First-principles data

Calculations on Ca2MnCr3O9 in P2_1/m with PBE+U yield a total magnetic moment per atom of 0.73 μ_B/atom.
Calculations on strontium stannate (SrSnO3) in Imma with PET-OMat-S (machine-learned potential) yield a lowest optical phonon frequency at Γ (imaginary shown as negative) of 68.12 cm⁻¹.
With HSEsol, we obtain for Sc2AlN3 in P-3m1 a computed lowest direct bandgap of 2.999 eV.
With PET-OMat-S (machine-learned potential), we obtain for Ga5AlPAs5 in Pm a lowest optical phonon frequency at Γ (imaginary shown as negative) of 53.80 cm⁻¹.
With PET-OMAD-S (machine-learned potential), we obtain for Bi8Se3S in P3m1 (+0.8% uniaxial strain along [0001]) an atomic volume of 29.8 A^3/atom.
Measurements on unstrained BaMnO3 (P63/mmc) find a volume of 13.54 Å³/atom (diffraction). With DFT (PBEsol), we obtain for 2H-BaMnO3 in P63/mmc (+0.75% biaxial strain in the (0001) plane) an atomic volume of 13.7 A^3/atom.
With WC, we obtain for GaBAs2 in P3m1 (on the lattice of GaBP2) an average DOS within approximately ±0.2 eV of the Fermi level of 0.095 states/eV per atom.
With DFT (PBE), we obtain for LaFe2BSi in Cmcm a total magnetic moment per atom of 0.42 μ_B/atom.
Calculations on Sr2HfNbO6 in I4/m with MACE-MPA-0 (machine-learned potential) yield an atomic volume of 13.8 A^3/atom.
Calculations on a 2D form of GeBiSbTe4 (both in-plane lattice constants changed by -1%) with r²SCAN+rVV10 (remark: doubtful) yield an EA of 4.15 eV.
Calculations on potassium niobate (KNbO3) in Pm-3m (+1% biaxial strain parallel to (001)) with DFT (PBE) yield a computed lowest direct bandgap of 2.174 eV.
When unstrained PbZrO3 (Amm2) is measured, the volume is 14.36 Å³/atom (diffraction). With PET-MAD-S 1.6 (machine-learned potential), we obtain for PbZrO3 in Amm2 (-2.4% biaxial strain in the (001) plane) an atomic volume of 14.3 A^3/atom.
Calculations on CoPdSi2 in P4mm with DFT (PBEsol) (remark: doubtful) yield an average DOS within approximately ±0.2 eV of the Fermi level of 0.461 states/eV per atom.
Calculations on YScGaN3 in P3m1 (at the lattice parameters of YScInN3) with HSE06 hybrid DFT yield a computed lowest direct bandgap of 2.768 eV.
With PET-OMat-S (machine-learned potential), we obtain for CoNiB2 in P4/mmm an elastic stiffness coefficient c44 of 59.97 GPa, a Poisson's ratio (Hill) of 0.415, a vL (polycrystal) of 6.943 km/s, a transverse elastic wave velocity in the polycrystal of 2.651 km/s and a θD from elastic constants of 451.6 K.
Calculations on NaV3Ni2O8 in Cm with PBE+U yield a max. atomic spin moment ms of 1.820 μ_B.
In the lab, unstrained HfN (rock salt, Fm-3m) shows a bulk modulus of 306 GPa (from single-crystal elastic constants). Calculations on hafnium nitride (HfN) in Fm-3m (at the lattice parameters of TiN) with DFT (PBE) yield a compression modulus of 555 GPa.
With DFT (PBEsol), we obtain for a 2D form of SnPtS4 an EA of 4.89 eV.
Calculations on MoTaSTe3 in P3m1 (at the lattice parameters of MoVSTe3) with DFT-LDA yield an average DOS within approximately ±0.2 eV of the Fermi level of 0.653 states/eV per atom.
With MACE-MPA-0 (machine-learned potential), we obtain for Sc2InGaO6 in P-6m2 an elastic stiffness coefficient c44 of 79.80 GPa, a Poisson's ratio (Hill) of 0.329, a vL (polycrystal) of 7.048 km/s, a transverse elastic wave velocity in the polycrystal of 3.561 km/s and a θD from elastic constants of 513.4 K.
Calculations on CSiO4 in C2221 with DFT (PBE) yield a computed band gap Eg of 6.38 eV.
With PBE+D3(BJ), we obtain for NbWS2Te2 in P3m1 (uniaxial strain ∥ [1-100]: +0.8%) a strain averaged over the two transverse directions of -0.152 %.
Experimentally, unstrained HgS (P3221) has a volume of 23.55 Å³/atom (diffraction). With PBE+D3(BJ), we obtain for cinnabar (mercury sulfide) (-2% biaxial strain parallel to (0001)) an atomic volume of 23.2 A^3/atom.
Calculations on Bi2InSbTe6 in R3m (-2.4% biaxial strain in the (0001) plane) with PBE+D3(BJ) yield a computed band gap Eg of 0.00 eV.
With DFT (PBE), we obtain for MgSnAs2 in R3m (uniaxial strain ∥ [0001]: +3%) an E_strained − E_unstrained of 4.834 meV atom⁻¹ and a uniaxial stress (tension positive) of 1.793 GPa.
With DFT (PBEsol), we obtain for LiAgCl2 in R3m a lowest optical phonon frequency at Γ (imaginary shown as negative) of 34.89 cm⁻¹, a direction-averaged optical dielectric constant of 3.227, a polarization-averaged long-wavelength refractive index of 1.796 and a birefringence (ne − no) of 0.003.
With MACE-MPA-0 (machine-learned potential), we obtain for In2Sc3N5 in C2/m a ΔHf of -1.05 eV per atom.
Calculations on ordered NiSi0.25Ge0.75 in Pm ([001], [100] shear strain component = +2.4%) with DFT-LDA yield an average DOS within approximately ±0.2 eV of the Fermi level of 0.284 states/eV per atom, an E_strained − E_unstrained of 3.000 meV atom⁻¹ and a shear stress of 3.167 GPa.
With DFT (PBEsol), we obtain for tungsten trisulfide (WS3) in P4/nmm (remark: without LO-TO splitting) a highest phonon wavenumber at q = 0 (without LO–TO splitting) of 535 cm⁻¹.
Experiment gives GaP0.25As0.75 (alloy, F-43m) an electron mass of 0.15 m_e (5.7e+18 carriers per cm³, 300 K, n-type, reflectivity and Faraday rotation). With PW91, we obtain for ordered GaP0.25As0.75 in R3m (uniaxial strain ∥ [0001]: -1.5%) an electron band mass of 0.04 mₑ.
With SevenNet-l3i5 (machine-learned potential), we obtain for SrMg4Zr in P-6m2 a ΔHf of 0.07 eV per atom.
Calculations on GdMn4In4Al4 in I4/mmm with PBE+U yield a unit cell dimension a of 9.237 Å and a c of 5.409 Å.